As4Eu3GeNa3 (P63mc)
functional: PBE+U
enthalpy of formation: -0.74 eV per atom

LaNbO6Sr2 (Pmm2)
functional: TPSS
calculated bandgap: 2.64 eV

cesium strontium bromide (CsSrBr3) (P1)
functional: DFT (PBE)
a: 6.026 Å
b lattice parameter: 6.026 Å
c lattice constant: 6.027 Å
density ρ: 3.492 g/cc
avg. NN distance r_NN: 3.242 Å
minimum first-shell distance around Sr: 3.010 Å

CuI6Zn2, atomically thin sheet
functional: DFT (PBE)
avg. NN distance r_NN: 2.665 Å
thickness between the outermost atoms: 3.968 Å
a: 3.919 Å
b lattice parameter: 24.73 Å
mean bond length between the Zn site and its 6 nearest neighbours: 2.973 Å

O9TeW2 (P-3m1)
functional: DFT (PBE)
m_e*: 0.60 m0

C5Mo2TaW2 (P-6m2)
functional: DFT (PBEsol)
polycrystalline longitudinal sound velocity: 7.375 km/s
transverse elastic wave velocity in the polycrystal: 4.352 km/s
Debye temperature from elastic constants: 657.2 K

alpha-sodium iridate, +2.4% uniaxial strain along [010], other dimensions held
functional: DFT (PBEsol)
magnetic moment per atom: 0.16 Bohr magnetons per atom

B4Co3LaO12 (R32), +3% biaxial strain in the (0001) plane, other dimensions held
functional: HSE06 hybrid DFT
calculated bandgap: 3.51 eV

Li2TaNbO6 (R-3)
functional: DFT (PBEsol)
remark: doubtful: it includes the strain energy of another functional's geometry
enthalpy of formation: -2.72 eV per atom

C3GePb4 (P-43m)
functional: PBE+D3(BJ)
density of states N(E) averaged over approximately E_F ± 0.2 eV: 0.135 states/eV per atom
shear modulus (VRH average): 35.28 GPa
isotropic Young's modulus in the Voigt–Reuss–Hill (VRH) scheme: 88.57 GPa
elastic modulus C11: 93.59 GPa
elastic modulus C12: 43.61 GPa
elastic modulus C44: 44.45 GPa

InPb2Te5Y (P21)
functional: DFT (PBE)
mean bond length between the Pb site and its 8 nearest neighbours: 3.637 Å

InGa3Se3S (P3m1), +2.25% biaxial strain in the (0001) plane, other dimensions held
functional: PBE+D3(BJ)
avg. NN distance r_NN: 2.516 Å
minimum first-shell distance around Ga: 2.437 Å
longest Ga bond length in the first coordination shell: 2.621 Å

GeN8Si5 (Pm)
functional: r2SCAN meta-GGA
calculated min. direct gap: 4.830 eV

GaGeSbSe4 (I-4m2)
functional: DFT-LDA
volume: 22.8 Å^3/atom

RuGe (Pm-3m), +2.4% uniaxial strain along [001], other dimensions held
functional: PET-OMat-S (machine-learned potential)
strain energy: 8.931 meV atom⁻¹
uniaxial stress (tension positive): 8.227 GPa

GeHg2Se4 (I-4), +1% biaxial strain in the (100) plane
functional: LAK
calculated min. direct gap: 0.996 eV
expt.: unstrained GeHg2Se4 (I-4): optical gap 1.17 eV (at an unstated temperature, by diffuse reflectance)

double perovskite La2MgO6Ti, +1.6% uniaxial strain along [100]
functional: DFT-LDA
calculated bandgap: 3.22 eV

Al2GaInN4 (Pm), +1.5% uniaxial strain along [100]
functional: DFT (PBEsol)
remark: without LO-TO splitting
maximum zone-center phonon frequency (no LO-TO splitting): 708 cm^-1

AgGaO2 (P3m1)
functional: DFT (PBEsol)
Fermi-surface average of v_F: 1.320 10⁵ m/s

CdNb2Ni2O9 (Cmc21)
functional: PBE+U
enthalpy of formation: -1.98 eV per atom

IrO2 (P42/mnm)
functional: DFT (PBE)
density of states N(E) averaged over approximately E_F ± 0.2 eV: 0.512 states/eV per atom

alpha-titanium
functional: DFT (PBEsol)
a: 2.896 Å
c lattice constant: 4.582 Å
density ρ: 4.778 g/cc
avg. NN distance r_NN: 2.836 Å
minimum distance from Ti to any other atom: 2.836 Å
expt.: a = 2.95 Å (α, 298 K), density 4.5 g/cm³ (α, hexagonal)

Bi2Ge2Te5 (R3m), +0.5% biaxial strain in the (0001) plane
functional: rev-vdW-DF2
volume: 32.0 Å^3/atom

CuMnO2 (P-1), at 1.5 GPa
functional: r2SCAN meta-GGA
hole conductivity effective mass (directional harmonic mean): 2.054 m0
maximum local spin moment: 3.690 Bohr magnetons
expt.: CuMnO2 (triclinic low-temperature crednerite (C-1 setting), P-1) at ambient pressure: ordered moment 3.03 μB (for Mn, 4 K, neutron powder diffraction)